Calculated properties

Ba2ZnS3 (space group Pnma, no. 62)
functional: PBE
cell length a: 12.17 Å
length of lattice vector b: 4.258 Å
length of lattice vector c: 12.74 Å
D_calc: 4.389 g/cm^3
average nearest-neighbor distance: 2.649 Å
smallest first-neighbour distance of zinc: 2.331 Å
expt.: a = 12.05, b = 4.21, c = 12.65 Å (diffraction, on the paper's own axes), density 4.5 g/cm³ (orthorhombic, experimental)

Te8S (space group C2, no. 5)
functional: PBEsol
cell length a: 7.361 Å
length of lattice vector b: 4.310 Å
length of lattice vector c: 17.41 Å
D_calc: 6.330 g/cm^3
average nearest-neighbor distance: 2.772 Å
angle between the a and c axes of the conventional cell: 90.23 deg

NaMn7O7F (space group P3m1), -0.8% uniaxial strain along [0001]
functional: PBE
remark: not the ground state
cell length a: 3.464 Å
length of lattice vector c: 21.67 Å
D_calc: 3.972 g/cm^3
average nearest-neighbor distance: 2.078 Å
smallest first-neighbour distance of manganese: 2.054 Å
d_max from Mn to its first coordination shell: 2.133 Å

KSn4P3O12 (space group R3c, no. 161), (0001) biaxial strain, ε = -2.4%
functional: PBE
cell length a: 9.852 Å
length of lattice vector c: 25.47 Å
D_calc: 3.717 g/cm^3
average nearest-neighbor distance: 1.735 Å
smallest first-neighbour distance of oxygen: 1.550 Å
d_max from O to its first coordination shell: 1.560 Å
expt.: unstrained KSn4P3O12 (R3c): density 3.999 g/cm³ (X-ray density, X-ray diffraction); unstrained KSn4P3O12 (R3c): a = 9.734, c = 24.475 Å (293 K, diffraction)

FePtNi6 (space group Pmm2), +0.5% biaxial strain in the (001) plane
functional: PBEsol
cell length a: 4.099 Å
length of lattice vector b: 5.059 Å
length of lattice vector c: 4.327 Å
D_calc: 11.16 g/cm^3
average nearest-neighbor distance: 2.475 Å
smallest first-neighbour distance of iron: 2.474 Å

Cr2Ag10Al3 (space group Immm, no. 71)
functional: PBE
cell length a: 4.036 Å
length of lattice vector b: 8.695 Å
length of lattice vector c: 14.54 Å

Ba2NbSnO6 (space group P4/mmm, no. 123)
functional: PBEsol
cell length a: 4.128 Å
length of lattice vector c: 8.330 Å
D_calc: 6.812 g/cm^3
average nearest-neighbor distance: 2.214 Å

Nb2C (space group P-3m1, no. 164), (0001) biaxial strain, ε = -1%
functional: PBEsol
cell length a: 3.079 Å
length of lattice vector c: 4.977 Å
D_calc: 8.039 g/cm^3
average nearest-neighbor distance: 2.172 Å
smallest first-neighbour distance of carbon: 2.172 Å
d_max from C to its first coordination shell: 2.172 Å
expt.: unstrained Nb2C (Mo2C type, P-3m1): a = 3.122, c = 4.964 Å, density 7.85 g/cm³ (x-ray)

MnP-type NiSi (space group Pnma)
functional: r2SCAN
cell length a: 5.143 Å
length of lattice vector b: 3.309 Å
length of lattice vector c: 5.593 Å
D_calc: 6.055 g/cm^3
average nearest-neighbor distance: 2.265 Å
smallest first-neighbour distance of nickel: 2.265 Å
expt.: a = 5.186, b = 3.331, c = 5.625 Å (powder X-ray diffraction, on the paper's own axes), density 5.86 g/cm³ (B31 (MnP type))

monoclinic BaBiO3 (space group C2/m), +1% biaxial strain in the (001) plane
functional: r2SCAN
cell length a: 10.76 Å
length of lattice vector b: 6.219 Å
length of lattice vector c: 6.199 Å
D_calc: 7.795 g/cm^3
average nearest-neighbor distance: 2.266 Å
smallest first-neighbour distance of bismuth: 2.138 Å
expt.: BaBiO3 (monoclinic distorted perovskite, C2/m): a = 6.182, b = 6.136, c = 8.663 Å (ceramic, 300 K, X-ray powder diffraction, on the paper's own axes); unstrained BaBiO3 (orthorhombic): density 7.88 g/cm³

YAlO3 (space group Imma), -1% biaxial strain in the (001) plane
functional: PBEsol
cell length a: 5.145 Å
length of lattice vector b: 7.341 Å
length of lattice vector c: 5.270 Å
D_calc: 5.469 g/cm^3
average nearest-neighbor distance: 1.950 Å
smallest first-neighbour distance of aluminum: 1.877 Å
expt.: unstrained YAlO3 (Pnma): density 5.37 g/cm³ (298 K, Ce-activated)

rutile-type SiO2, at a pressure of 2.5 GPa
functional: PBEsol
cell length a: 4.180 Å
length of lattice vector c: 2.679 Å
D_calc: 4.264 g/cm^3
average nearest-neighbor distance: 1.765 Å
average Si-site bond length (6 nearest neighbors): 1.779 Å
expt.: SiO2 (stishovite, P42/mnm) at ambient pressure: a = 4.179, c = 2.665 Å (298 K, X-ray diffraction), density 4.28 g/cm³ (calculated from X-ray cell)

ordered Ba0.5Sr0.5HfO3 (space group R3m, no. 160)
functional: PBEsol
cell length a: 5.843 Å
length of lattice vector c: 14.32 Å
D_calc: 7.973 g/cm^3
average nearest-neighbor distance: 2.219 Å

LaRu3Si2 (space group P6/mmm, no. 191), at a pressure of 12 GPa
functional: PBE
cell length a: 5.570 Å
length of lattice vector c: 3.540 Å
D_calc: 8.700 g/cm^3
average nearest-neighbor distance: 2.529 Å
smallest first-neighbour distance of ruthenium: 2.391 Å
d_max from Ru to its first coordination shell: 2.391 Å
expt.: LaRu3Si2 (P6/mmm) at ambient pressure: a = 5.676, c = 3.558 Å (powder XRD at room temperature)

Ga3P2As (space group Imm2, no. 44)
functional: PBE
cell length a: 3.948 Å
length of lattice vector b: 11.85 Å
length of lattice vector c: 5.586 Å
D_calc: 4.398 g/cm^3
average nearest-neighbor distance: 2.399 Å

CrFeGe (space group P-62m)
functional: PBEsol
cell length a: 6.213 Å
length of lattice vector c: 3.322 Å
D_calc: 8.096 g/cm^3
average nearest-neighbor distance: 2.381 Å

Co2NiSi6 (space group I4/mmm), -2.4% biaxial strain in the (001) plane
functional: PBE
cell length a: 3.707 Å
length of lattice vector c: 16.64 Å
D_calc: 5.012 g/cm^3
average nearest-neighbor distance: 2.300 Å
smallest first-neighbour distance of nickel: 2.338 Å
d_max from Ni to its first coordination shell: 2.338 Å

PbHg3SeTe3 (space group P4/mmm, no. 123), at a pressure of 1.5 GPa
functional: PBEsol
cell length a: 6.035 Å
length of lattice vector c: 5.906 Å
D_calc: 9.811 g/cm^3
average nearest-neighbor distance: 2.953 Å
smallest first-neighbour distance of selenium: 2.953 Å
d_max from Se to its first coordination shell: 3.017 Å

CSi2 (space group P-3m1), +1.5% uniaxial strain along [11-20]
functional: PBEsol
cell length a: 3.210 Å
length of lattice vector c: 8.589 Å
D_calc: 2.934 g/cm^3
average nearest-neighbor distance: 1.910 Å
smallest first-neighbour distance of carbon: 1.893 Å
d_max from C to its first coordination shell: 1.955 Å

CuMn2AsSe4 (space group Cm, no. 8), (001) biaxial strain, ε = +2%
functional: PBEsol
cell length a: 14.17 Å
length of lattice vector b: 4.111 Å
length of lattice vector c: 6.319 Å
D_calc: 5.125 g/cm^3
average nearest-neighbor distance: 2.412 Å
smallest first-neighbour distance of manganese: 2.416 Å

MgLa2BiO6 (space group R-3, no. 148), at a pressure of 12 GPa
functional: PBEsol
cell length a: 5.772 Å
length of lattice vector c: 13.33 Å
D_calc: 7.864 g/cm^3
average nearest-neighbor distance: 2.080 Å
smallest first-neighbour distance of lanthanum: 2.309 Å
d_max from La to its first coordination shell: 2.309 Å

ordered In0.5Ga0.5P (space group Cm, no. 8), [100] axis strained uniaxially by -0.75%
functional: PBE
cell length a: 14.91 Å
length of lattice vector b: 4.045 Å
length of lattice vector c: 9.704 Å
D_calc: 4.358 g/cm^3
average nearest-neighbor distance: 2.433 Å
smallest first-neighbour distance of phosphorus: 2.362 Å

ordered CaW0.5Mo0.5O4 (space group C2, no. 5)
functional: PBE
cell length a: 11.44 Å
length of lattice vector b: 6.562 Å
length of lattice vector c: 4.971 Å
D_calc: 4.732 g/cm^3
average nearest-neighbor distance: 1.912 Å
angle between the a and c axes of the conventional cell: 113.4 deg

LaNi2P2 (space group I4/mmm)
functional: PBE
cell length a: 4.009 Å
length of lattice vector c: 9.651 Å
D_calc: 6.812 g/cm^3
average nearest-neighbor distance: 2.470 Å
smallest first-neighbour distance of nickel: 2.311 Å
d_max from Ni to its first coordination shell: 2.311 Å
expt.: a = 4.007, c = 9.632 Å (diffraction)

FeNi3B2 (space group Fmm2, no. 42), (100) biaxial strain, ε = +1.5%
functional: PBE
cell length a: 4.163 Å
length of lattice vector b: 7.232 Å
length of lattice vector c: 7.176 Å
D_calc: 7.795 g/cm^3
average nearest-neighbor distance: 2.136 Å
smallest first-neighbour distance of boron: 2.082 Å

thortveitite (Sc2Si2O7)
functional: PBEsol
cell length a: 6.486 Å
length of lattice vector b: 8.502 Å
length of lattice vector c: 4.702 Å
D_calc: 3.387 g/cm^3
average nearest-neighbor distance: 1.715 Å
angle between the a and c axes of the conventional cell: 102.6 deg
expt.: a = 6.503, b = 8.498, c = 4.682 Å (structure refinement, on the paper's own axes), density 3.3 g/cm³ (thortveitite)

Sn4P3 (space group R-3m, no. 166)
functional: PBE
cell length a: 4.012 Å
length of lattice vector c: 36.00 Å
D_calc: 5.635 g/cm^3
average nearest-neighbor distance: 2.735 Å
smallest first-neighbour distance of tin: 2.688 Å
d_max from Sn to its first coordination shell: 2.973 Å
expt.: a = 3.968, c = 35.331 Å (As3Sn4 type, X-ray diffraction), density 5.87 g/cm³ (As3Sn4 type, X-ray diffraction)

MgMnAlO4 (space group Imma, no. 74)
functional: PBE+U
cell length a: 5.737 Å
length of lattice vector b: 5.815 Å
length of lattice vector c: 8.769 Å

TiSi2N4 (space group I-42d, no. 122)
functional: PBE
cell length a: 6.763 Å
length of lattice vector c: 6.553 Å
D_calc: 3.546 g/cm^3
average nearest-neighbor distance: 1.786 Å

Sr2TiSnO6 (space group Fm-3m, no. 225)
functional: r2SCAN
cell length a: 7.982 Å
D_calc: 5.719 g/cm^3
average nearest-neighbor distance: 2.134 Å

In2NBr (space group R3m), at 1 GPa
functional: PBEsol
cell length a: 3.575 Å
length of lattice vector c: 24.66 Å
D_calc: 5.907 g/cm^3
average nearest-neighbor distance: 2.514 Å
smallest first-neighbour distance of bromine: 2.926 Å
d_max from Br to its first coordination shell: 2.937 Å

SnSi4C5 (space group Imm2), at 4 GPa
functional: PBEsol
cell length a: 3.146 Å
length of lattice vector b: 15.81 Å
length of lattice vector c: 4.458 Å
D_calc: 4.361 g/cm^3
average nearest-neighbor distance: 1.894 Å